DFT results

When CaGe3Se4 (R3m) is calculated with B3LYP, the V/N is 28 Å³/atom. When the (011) surface of FeAlO2(OH)2 (Pmn21) is calculated with r2SCAN+rVV10 (remark: may be polar), the surface energy γ is 1.2 J/m^2. When C₂NiTh₂ (I4/mmm, #139) is calculated with r2SCAN, the calculated density is 10.38 g/cm³, the E_coh is 6.80 eV atom⁻¹ and the Fermi-level density of states is 0.26 per eV per atom. We ran a thermal average over PBEsol's bands (fitted to HSE06's) on α-GaO(OH) (Pnma) (carriers: electrons) and found that its HSE06 conductivity effective mass of electrons is 0.322 m₀. We ran Boltzmann equation in r2SCAN+rVV10 on ScBeCF (R-3m) (temperature: 300) and found that its mean κ_lat at T = 300 K obtained by solving the phonon Boltzmann equation with r2SCAN force constants is 19.13 W/m·K, its vdW-corrected r2SCAN phonon thermal conductivity κph in the direction of poorest heat conduction at 300 K is 4.15 W/m·K, its max/min LTC anisotropy at 300 K (DFT-r2SCAN + BTE) is 6.42, its r2SCAN+vdW average phonon linewidth-to-frequency ratio at 300 K is 1.0 % and its wave-like tunneling fraction of the lattice thermal conductivity at 300 K from the Boltzmann transport equation with r2SCAN is 1.07 %. We ran r2SCAN+rVV10 on AsCsSe₄Sr (Pnma, #62) and found that its shear modulus of elasticity is 7.3 GPa and its Young's modulus (Y) is 19.3 GPa. We ran r2SCAN+rVV10, from the Fermi surface on Bi₂KZn₂ (I4/mmm, #139) and found that its mean plasma frequency is 4.44 eV. When PdTe₂ (Pa3̄, #205) is calculated with r2SCAN, the compression modulus is 76 GPa. Experimentally, PdTe2 (trigonal layered CdI2-type, P-3m1) has a bulk modulus of 62.9 GPa (powder, 300 K, high-pressure XRD). When LiTi2N3 (C2/c) is calculated with r2SCAN, the magnetization M is 0.0 μB per atom. When Ge11S14 (Amm2) is calculated with r2SCAN+D4 with independent particles and HSE06's gap, the difference in optical absorption threshold between polarizations is 1.00 eV, the theoretical maximum solar cell efficiency for a film 500 nm thick is 24.5 %, the IPA optical dielectric constant is 6.46 and the optical absorption coefficient α at 589 nm is 10.80 per μm. We ran PBEsol on B₃O₆Tb (C2/c, #15) and found that its direction-averaged CLTE (PBEsol, full QHA, T = 300 K) is 9.5 ppm/°C, its proportion of the positive thermal expansion contribution cancelled by negative-Grüneisen phonons at 300 K in PBEsol is 0.00 %, its lowest linear CTE in any direction at 300 K (PBEsol) is -2.5 ppm/°C and its highest principal thermal expansivity at 300 K calculated with the PBEsol functional is 18.8 ppm/°C. When GeMg₄O₆ (R3̄m, #166) (temperature: 300, bands: hse06, carriers: electrons, doping: 19) is calculated with strained cells' stresses (r2SCAN), the longitudinal modulus used as AMSET input is 254 GPa. We ran r2SCAN+rVV10 on the (010) surface of MgZn3N2I2 (Pbca) and found that its ionisation energy is 5.8 eV. We ran Boltzmann equation in the hybrid HSE06 on CdIr₂Se₄ (P3̄m1, #164) and found that its coherence (tunnelling) conductivity normalised to total κL at 300 K (HSE06 + BTE) is 18.12 %, its ratio of maximum to minimum directional lattice thermal conductivity at 300 K from the Boltzmann transport equation with HSE06 is 3.30, its lattice contribution to the thermal conductivity at 300 K, minimized over direction (Boltzmann equation, HSE06 hybrid functional) is 0.56 W/m·K, its mean ratio of phonon linewidth to phonon frequency at 300 K from the Boltzmann equation with HSE06 force constants is 4.40 %, its mean phonon thermal conductivity at 300 K from Boltzmann transport with the HSE06 hybrid functional is 1.43 W/m·K and its HSE06 mean lattice thermal conductivity κ_lat at 300 K including boundary scattering in 50 nm grains is 1.1 W/m·K. When a (011̄2)-oriented surface of As₃Se₂ (R3̄m, #166) is calculated with r2SCAN+rVV10, the vacuum work function is 4.8 eV. We ran r2SCAN on a (0 1 0)-oriented surface of AlF₄Na (Cmcm, #63) and found that its surface energy γ is 0.3 J/m^2. When a (1 1 0)-oriented surface of BiNSc₃ (Pm3̄m, #221) is calculated with r2SCAN, the vacuum work function is 3.4 eV. We ran HSE06 on LiNb₃O₈ (P2₁/c, #14) and found that its theoretical band gap is 4.7 eV. In the lab, it shows a band gap of 3.89 eV (powder, optical absorption edge). We ran r2SCAN+rVV10 on AsBaCuSe₃ (P3̄, #147) and found that its V/N is 28 Å³/atom. We ran r2SCAN on AgAlBe₂O₄ (R3̄m, #166) and found that its V/N is 9 Å³/atom. When Pd2Au3 (Cmcm) is calculated with r2SCAN, the calculated density is 16.25 g/cm³, the energy above the lowest-energy combination of other phases is 1 meV atom⁻¹, the E_coh is 3.80 eV atom⁻¹ and the Fermi-level density of states is 0.30 per eV per atom. When C₄Sc₃ (P4/n, #85) is calculated with r2SCAN, the ΔHf is -0.5 eV atom⁻¹. When the (0001) surface of GeSbPSe (R3m) is calculated with r2SCAN+rVV10, the surface energy γ is 0.2 J/m^2. We ran HSE06 on Ga2Se5 (I4/m) and found that its theoretical band gap is 2.2 eV. We ran HSE06 on CsHgInSe3 (C2/c) and found that its theoretical band gap is 1.9 eV. When RbAu (Fm-3m) is calculated with r2SCAN+rVV10, the ΔHf is -0.1 eV atom⁻¹. When K₂S₄U (I4/mmm, #139) is calculated with r2SCAN, the calculated density is 3.50 g/cm³, the energy above the lowest-energy combination of other phases is 49 meV atom⁻¹ and the E_coh is 4.19 eV atom⁻¹. When Al₃Ga₄Ge₁₄P₇ (Pmm2, #25) is calculated with r2SCAN, the shear modulus of elasticity is 55 GPa and the Young's modulus (Y) is 134 GPa. When B₆Sb (R3̄m, #166) is calculated with r2SCAN+rVV10, the V/N is 10 Å³/atom. When C₄Lu₃Ni (Immm, #71) is calculated with r2SCAN, the ΔHf is -0.4 eV atom⁻¹. We ran r2SCAN on CaAlB3O7 (P3m1) and found that its optical dielectric constant is 3.08, its min ω_opt(Γ) is -70 1/cm and its highest zone-centre vibrational frequency including the LO shift is 1445 1/cm. We ran G₀W₀@r2SCAN on Cu5ZnSi (P4/mmm) and found that its excited-electron lifetime at 2 eV from one-shot GW is 10.8 fs, its mean free path for inelastic scattering of 2 eV electrons at the G0W0 level is 11.6 nm, its mean free path for inelastic scattering of 5 eV electrons at the G0W0 level is 3.1 nm, its τh at 2 eV (G₀W₀) is 18.1 fs and its inelastic mean free path (IMFP) of 2 eV holes from G₀W₀ is 6.5 nm.